r2SCAN+rVV10 gives CuPt3O6 in Cmmm a maximum on-site magnetic moment of 0.58 μB, a magnetic polarization J of 0.09 T, a magnitude of the spin polarization at the Fermi level of 47 % and an energy by which FM order is favored over the best competing order of 9 meV per magnetic atom.

PBE gives Os2VSi in Fm-3m a volume per atom of 13.3 Å³ per atom.

r2SCAN+rVV10 gives CuS2 in C2/m a calculated band gap E_g of 0.00 eV. Experimentally, CuS2 (Pa-3) has a band gap of 0 eV (a metal, no gap).

HSE06 gives Cs2TeF6 in Fm-3m a net magnetization of 0.00 Bohr magnetons per atom.

PBE gives LaPtCuGe2 in P4/nmm a volume per atom of 19.3 Å³ per atom.

PBE gives Fe3CoSi4 in R3 a volume per atom of 11.1 Å³ per atom.

r2SCAN+U predicts that Li2V2O5(SO4) in P-3 (NM calculation) has a volume per atom of 15.4 Å³ per atom.

r2SCAN gives Lu6Co22P in Fm-3m a mass per unit volume of 10.07 g/cm³, an E_hull (compound itself excluded from the hull) of 56 meV/atom, a cohesive energy per atom of 4.80 eV atom⁻¹ and a total DOS at the Fermi energy of 0.58 per eV per atom.

r2SCAN+U predicts that Mn16O31 in Fmm2 has a volume per atom of 9.5 Å³ per atom.

r2SCAN predicts that SrP2 in P21/c has a mass per unit volume of 3.38 g/cm³, an E_hull (compound itself excluded from the hull) of -1 meV/atom and a cohesive energy per atom of 3.81 eV atom⁻¹.

r2SCAN+rVV10 predicts that VTcI6 in Fdd2 has a max. AM spin splitting of 0.44 eV, a mean altermagnetic band splitting of 0.125 eV and an E(lowest non-altermagnetic order) − E(lowest altermagnetic order) of 1.2 meV per magnetic atom.

r2SCAN gives Eu2PI in R-3m a net magnetization of 3.50 Bohr magnetons per atom.

r2SCAN predicts that Hf6PtAs2 in P-62m has a ΔH_f of -0.85 eV atom⁻¹.

r2SCAN+U gives NbVF6 in P63/mmc a mass per unit volume of 3.25 g/cm³ and an E_hull (compound itself excluded from the hull) of 72 meV/atom.

r2SCAN predicts that Hf2Se in P63/mmc has a net magnetization of 0.00 Bohr magnetons per atom.

PBE predicts that LiHSe in P63/m has a ΔH_f of -0.63 eV atom⁻¹.

HSE06 predicts that BaSb2O4 in C2/c has a calculated smallest direct band-gap energy E_g,dir of 2.65 eV.

HSE06 gives LaB3O6 in C2 a volume per atom of 11.3 Å³ per atom. In the lab, LaB3O6 (C2/c) shows a volume of 10.60 Å³/atom (diffraction).

PBE predicts that ZrSi2 in Cmcm has a net magnetization of 0.00 Bohr magnetons per atom.

r2SCAN gives FeNiAl2 in Fm-3m a maximum on-site magnetic moment of 1.50 μB, a magnetic polarization J of 0.00 T, a magnitude of the spin polarization at the Fermi level of 0.0 % and an energy by which FM order is favored over the best competing order of -107.1 meV per magnetic atom.

r2SCAN gives GdScTa2B6 in Pm a maximum on-site magnetic moment of 7.05 μB, a magnetic polarization J of 0.00 T, a magnitude of the spin polarization at the Fermi level of 0.0 % and an energy by which FM order is favored over the best competing order of -6 meV per magnetic atom.

r2SCANh predicts that TlLuO2 in R-3m has a calculated band gap E_g of 1.92 eV.

r2SCAN+rVV10 gives Cs2CuMnF6 in I4/mmm a volume per atom of 15.8 Å³ per atom.

PBE predicts that CuCr2S4 in Cmmm has a ΔH_f of -0.35 eV atom⁻¹.